[MACE-MPA-0 (machine-learned potential)] Cd3SSe2 in Cm, under uniaxial strain of -1% in the [001] direction: volume = 29 Å³ per atom
[MACE-MPA-0 (machine-learned potential)] YIn2Ga9N12 in P1, -1.5% biaxial strain parallel to (010): volume = 13 Å³ per atom
[PET-OMat-S (machine-learned potential)] Hf3SnO8 in Amm2: volume = 11 Å³ per atom
[GGA-PBE] monoclinic HfO2 in P21/c: volume = 12 Å³ per atom [expt.: volume 11.53 Å³/atom (diffraction)]